First-principles data

crystal  space group  case  theory  mean atomic volume [A^3/atom]  experiment
tetragonal CoGe$_{2}$IrLa  No. 119  -  DFT (r2SCAN)  18.0  -
trigonal AlGaO$_{6}$W  No. 163  -  MACE-MPA-0 (machine-learned potential)  10.4  -
orthorhombic ClLaTe  No. 59  -  rVV10  37.5  -
β-mercuric sulfide  -  uniaxially strained by +1% along [001]  HSEsol  25.2  unstrained HgS (F-43m): volume = 25.05 Å³/atom (diffraction)
HfZrTi2Si4  Pm  -  r2SCAN+SOC  16.0  -
rhombohedral NSc$_{2}$Y  No. 166  -  MACE-MPA-0 (machine-learned potential)  19.8  -
rhombohedral ordered AlP$_{0.6}$Sb$_{0.4}$  No. 160  -  hybrid DFT (HSE06)  23.8  -
orthorhombic Br$_{4}$FeNa$_{2}$  No. 65  -  hybrid DFT (HSE06)  29.0  -